BEEF-vdW gives the (11-20) surface plane of rhombohedral Ir$_3$Co [No. 166] (4.0 Å thick) a magnetic moment of 0.4 μB/atom.
HSE06 predicts that the (001) surface of LaAu [Pnma] (5.9 Å film) has a WF of 2.6 eV.
r2SCAN predicts that a tungsten-on-niobium substitution (WNb) in eta-carbide Nb$_3$Cr$_3$C (site fraction 1/12) has a D(E) averaged from about 0.4 eV below to about 0.4 eV above E$_F$ of 0.757 states/eV per atom.
r2SCAN predicts that the (001) surface plane of monoclinic Ti$_3$CuAl$_2$ [No. 10] (6.8 Å thick) has a WF of 4.2 eV.
r2SCAN+D3(BJ)-ATM gives the (100) surface of Ti2Pd2Ag [P4/mbm] (11.1 Å film) a WF of 3.9 eV.
r2SCAN gives the (11-20) surface plane of rhombohedral Y$_2$Ga$_2$Se [No. 166] (8.2 Å thick) a γ$_{surf}$ of 1.3 J m⁻².
rev-vdW-DF2 predicts that monoclinic SnSiS$_2$Te$_2$ [No. 4] (remark: doubtful: two programs disagree under rev-vdW-DF2) has a calculated energy band gap of 0.9 eV.
HSE06 gives the (110) surface plane of tetragonal MnCo$_4$ [No. 87] (3.9 Å thick) a WF of 4.0 eV.
LDA gives a lead-on-gallium substitution (PbGa) (site 1 of 3) in rhombohedral ordered Ga$_{0.375}$Al$_{0.625}$P [No. 160] (site fraction 1/9) (remark: doubtful) a total magnetization of the cell of 0.232 μB and a largest atomic spin magnetic moment of 0.044 μB.
DD-r2SCANH gives a tellurium-on-sulfur substitution (TeS) (site 2 of 2) in orthorhombic ZrSSe [No. 31] (x_Te = 25%) a calculated maximum gap around the Fermi energy of 0.505 eV and a calculated energy separation between the highest filled and lowest empty states of 0.505 eV. As measured, ZrSSe (P-3m1) has a band gap of 1.46 eV (single crystal, n-type, approximate).
MS1 gives a (100) film of Ti2RuSi2 (about 9 Å thick (on the ordered crystal's own axes), with V for the outermost Ti) a D(E) averaged from about 0.2 eV below to about 0.2 eV above E$_F$ of 0.725 states/eV per atom.
PBEsol predicts that the (110) surface plane of tetragonal WIr$_2$In [No. 123] (16.1 Å thick) has a WF of 4.7 eV.
LDA gives a chromium-on-molybdenum substitution (CrMo) in β-Mn-type Mo$_3$Al$_2$C (site fraction 1/12) a D(E) averaged from about 0.4 eV below to about 0.4 eV above E$_F$ of 0.664 states/eV per atom, a spin polarisation in the vicinity of the Fermi level of 5.03 %, a total magnetization of the cell of 1.419 μB and a largest atomic spin magnetic moment of 1.238 μB.
HSE06 gives orthorhombic W$_2$Mo$_2$Ru$_{10}$AgIr [No. 44] a ΔE$_f$ of 0.0 eV atom⁻¹.
HSE06 predicts that a strontium-on-calcium substitution (SrCa) in powellite (CaMoO$_4$) (x_Sr = 10%) has a calculated maximum gap around the Fermi energy of 5.098 eV and a calculated energy separation between the highest filled and lowest empty states of 5.098 eV. When undoped CaMoO4 (tetragonal scheelite, I41/a) is measured, the band gap is 4.5 eV (single crystal, optical absorption).
PBEsol gives a (001) surface slab of Ir$_2$O$_2$F$_3$ (around 11 Å in thickness, indices relative to the ordered structure's axes, outermost F exchanged for Br) a WF of 6.0 eV.
rVV10 predicts that hexagonal URhAl [No. 189] has a D(E) averaged from about 0.4 eV below to about 0.4 eV above E$_F$ of 1.537 states/eV per atom, a spin polarisation in the vicinity of the Fermi level of 49.26 % and a largest atomic spin magnetic moment of 1.786 μB. Measurements on it find an ordered moment of 0.94 μB (ZrNiAl type, for U, polarized neutron diffraction).
HSE06 gives the (110) surface plane of cubic IrRhZnSi [No. 216] (10.4 Å thick) (remark: doubtful: it includes the strain energy of another functional's geometry) a γ$_{surf}$ of 1.3 J m⁻².
r2SCAN+rVV10 predicts that Cs3MnI5 [I4/mcm] has a largest atomic spin magnetic moment of 4.506 μB.
optPBE-vdW gives monoclinic CsMgTlTe$_2$ [No. 12] a calculated energy band gap of 1.4 eV.
r2SCAN gives a neutral chromium self-interstitial (Cr$_\text{i}$) in rhombohedral MnCr$_2$GeSe$_6$ [No. 146] (30-atom supercell) a D(E) averaged from about 0.4 eV below to about 0.4 eV above E$_F$ of 0.267 states/eV per atom, a spin polarisation in the vicinity of the Fermi level of 53.95 %, a total magnetization of the cell of 33.77 μB and a largest atomic spin magnetic moment of 4.299 μB.
r2SCAN+SOC gives the (110) surface plane of cubic TiFeCoGa [No. 216] (4.1 Å thick) (remark: doubtful) a WF of 4.2 eV.
HSE06 gives the (100) surface of MgRh2Ni [I-4m2] (5.6 Å film) a WF of 4.4 eV.
PBEsol predicts that MgNbZn2 [P4/mmm] has a D(E) averaged from about 0.2 eV below to about 0.2 eV above E$_F$ of 0.318 states/eV per atom, a ⟨v$_F$⟩ of 5.715 10⁵ m/s, an arithmetic mean of the Voigt and Reuss shear moduli of 54.07 GPa, a VRH Young's modulus of 137.3 GPa, an elastic constant C$_{11}$ of 181.0 GPa and an elastic constant C$_{12}$ of 51.36 GPa.
LDA predicts that cubic ordered Mg$_{0.25}$Cd$_{0.75}$Te [No. 215] has a volume per atom of 33 Å3/atom.
HSE06 gives an aluminum-on-germanium substitution (AlGe) in monoclinic BaAu$_3$Ge [No. 12] (site fraction 1/6) a D(E) averaged from about 0.4 eV below to about 0.4 eV above E$_F$ of 0.324 states/eV per atom.
optB88-vdW gives a neutral selenium-on-platinum antisite (SePt) (site 2 of 5) in trigonal PtSeTe [No. 156] (45-atom supercell) a D(E) averaged from about 0.4 eV below to about 0.4 eV above E$_F$ of 0.341 states/eV per atom.
r2SCAN predicts that the (10-11) surface plane of trigonal La$_2$Pd$_6$In [No. 164] (15.5 Å thick) has a mean nearest-neighbour distance of 2.721 Å, a slab thickness d between the centres of the outermost atoms of 14.53 Å and a separation of the closest pair of atoms of 2.616 Å.
PBEsol gives a (001) film of TiO2 (about 7 Å thick, with Ta for the outermost Ti) a conduction band minimum below the vacuum level of 3.5 eV.
HSE03 gives rhombohedral Te$_2$As$_2$Se [No. 166] a calculated direct gap E$_g$,dir of 0.788 eV and a direction-averaged hole mass m$_h$ (harmonic mean) of 0.252 m₀.
PBEsol gives orthorhombic SrAuAg [No. 62] (remark: without LO-TO splitting) a highest phonon wavenumber at q = 0 (without LO–TO splitting) of 142 cm⁻¹.
PBEsol predicts that the (100) surface plane of tetragonal Ni$_7$GaAs$_2$ [No. 139] (5.4 Å thick) (remark: doubtful: the cells may differ in a second way, such as a distortion that only some of them made, so their differences needn't come from the stated change) has a D(E) averaged from about 0.2 eV below to about 0.2 eV above E$_F$ of 0.747 states/eV per atom.